{"formula": "C14H8N2", "sg": "P21/c, No. 14", "xc": "r2SCAN+rVV10", "volume [Å³/atom]": 10.0, "experimental value": "volume = 9.84 Å³/atom (150 K, diffraction)"}
{"formula": "MgAl2H8", "sg": "P-3m1", "xc": "r2SCAN+rVV10", "volume [Å³/atom]": 12.2}
{"formula": "Y2SnN", "sg": "P63/mmc, No. 194", "xc": "DFT-r2SCAN", "volume [Å³/atom]": 20.8}
{"formula": "VMoCo6", "sg": "P-6m2, No. 187", "xc": "DFT-r2SCAN", "volume [Å³/atom]": 11.0}
{"formula": "Ca2Ni3Sn2", "sg": "Pmma, No. 51", "xc": "DFT-r2SCAN", "volume [Å³/atom]": 20.5}
{"formula": "Sc5Mo", "sg": "Cm", "xc": "DFT-r2SCAN", "volume [Å³/atom]": 22.9}
{"formula": "Ba4PtAg2", "sg": "C2/m, No. 12", "xc": "DFT-r2SCAN", "volume [Å³/atom]": 40.0}
{"formula": "KAgPuCl5", "sg": "C2/c, No. 15", "xc": "r2SCAN+U", "volume [Å³/atom]": 31.6}
{"formula": "Ba2GaSb2", "sg": "Ibam, No. 72", "xc": "r2SCAN+rVV10", "volume [Å³/atom]": 36.2}
{"formula": "C12H14B2F8N2", "sg": "P21/c, No. 14", "xc": "r2SCAN+rVV10", "volume [Å³/atom]": 8.8}
{"formula": "Ti6InAl", "sg": "P-6m2, No. 187", "xc": "DFT-r2SCAN", "volume [Å³/atom]": 17.4}
{"formula": "YAgS2", "sg": "Imma, No. 74", "xc": "DFT-r2SCAN", "volume [Å³/atom]": 22.1}
{"formula": "TaMnSi2", "sg": "Immm, No. 71", "xc": "DFT-r2SCAN", "volume [Å³/atom]": 13.3}
{"formula": "PtGa2Al8", "sg": "C2/m, No. 12", "xc": "DFT-r2SCAN", "volume [Å³/atom]": 17.2}
{"formula": "Fe3Ni4Ga", "sg": "I4/mmm, No. 139", "xc": "DFT-r2SCAN", "volume [Å³/atom]": 11.4}
{"formula": "RhIrGe2", "sg": "Pmn21, No. 31", "xc": "DFT-r2SCAN", "volume [Å³/atom]": 15.4}
{"formula": "Cu2SnF8", "sg": "C2/m", "xc": "r2SCAN+U", "volume [Å³/atom]": 12.4}
{"formula": "Tl2AgCuBr6", "sg": "P21/c, No. 14", "xc": "r2SCAN+U+rVV10", "volume [Å³/atom]": 27.9}
{"formula": "Tm2Fe2Si2C", "sg": "C2/m, No. 12", "xc": "DFT-r2SCAN", "volume [Å³/atom]": 15.0}
{"formula": "Tl3DyBi2Se6", "sg": "C2/m, No. 12", "xc": "r2SCAN+rVV10", "volume [Å³/atom]": 29.2}
{"formula": "LiAcOBr2", "sg": "P4/nmm, No. 129", "xc": "DFT-r2SCAN", "volume [Å³/atom]": 23.6}
{"formula": "Cs2CrS3", "sg": "Cmce, No. 64", "xc": "r2SCAN+rVV10", "volume [Å³/atom]": 32.5}
{"formula": "Ca2Ni4CuGe3", "sg": "P-4m2, No. 115", "xc": "DFT-r2SCAN", "volume [Å³/atom]": 15.8}
{"formula": "KLi4Pd3F12", "sg": "Im-3, No. 204", "xc": "DFT-r2SCAN", "volume [Å³/atom]": 11.1}
{"formula": "Eu2GaO3F", "sg": "P4/nmm", "xc": "DFT-r2SCAN", "volume [Å³/atom]": 13.6}
{"formula": "Ba8InSn2", "sg": "C2/m, No. 12", "xc": "DFT-r2SCAN", "volume [Å³/atom]": 47.2}
{"formula": "Co9Ge4B2", "sg": "I-42m", "xc": "DFT-r2SCAN", "volume [Å³/atom]": 10.7}
{"formula": "Rb2TiI4F2", "sg": "C2/m", "xc": "r2SCAN+rVV10", "volume [Å³/atom]": 34.4}
{"formula": "C10H8Cl2N2S2Si", "sg": "P-1, No. 2", "xc": "r2SCAN+rVV10", "volume [Å³/atom]": 12.3}
{"formula": "KDyMnSe3", "sg": "Cmcm, No. 63", "xc": "r2SCAN+rVV10", "volume [Å³/atom]": 27.1}
{"formula": "Y4PdTeSe2", "sg": "P2/m, No. 10", "xc": "r2SCAN+rVV10", "volume [Å³/atom]": 25.2}
{"formula": "Ba5YTe6", "sg": "C2/m", "xc": "r2SCAN+rVV10", "volume [Å³/atom]": 40.0}